DFT results

InGaAl2N4 in P-42m
functional: PBE+D3
computed band gap: 1.99 eV

GaAl2Sb3 in Imm2
functional: r2SCAN+rVV10
computed band gap: 1.04 eV

Pb6S3SeTe2 in P3m1
functional: DFT-HSE06
computed band gap: 1.33 eV

MgCdHF3 in Cmcm, +1.5% biaxial strain in the (001) plane, other dimensions held
functional: GLLB-SC
computed band gap: 6.98 eV

WS2 in P63/mmc
functional: PBE0@PBE
computed band gap: 2.00 eV
measured: band gap 1.4 eV (layered van der Waals crystal, 300 K, ionic liquid-gated ambipolar transistor transfer curves)

cubic LaAlO3 in Pm-3m, +1.5% biaxial strain in the (110) plane
functional: GW (G₀W₀@PBEsol)
computed band gap: 4.73 eV
measured: unstrained LaAlO3 (perovskite, R-3c): band gap 5.6 eV

Sn5S2SeTe2 in I4mm
functional: DFT-PBE
computed band gap: 0.27 eV

Sn2PtS5Se in Cm, +2% biaxial strain in the (100) plane
functional: PBE+D3(BJ)
computed band gap: 0.92 eV

Mg4GeSiO8 in P3m1, biaxially strained by +1.5% in the (0001) plane
functional: HSE06@PBE
computed band gap: 5.51 eV

Ba2TiSnO6 in Fm-3m
functional: DFT-HSE06
computed band gap: 4.55 eV

Cs2O6IBr in Cm, -3% (001) biaxial strain, out-of-plane dimension fixed
functional: DFT-PBE
computed band gap: 2.83 eV

cubic PbZrO3 in Pm-3m, at 12 GPa
functional: HSE06@PBE
computed band gap: 3.49 eV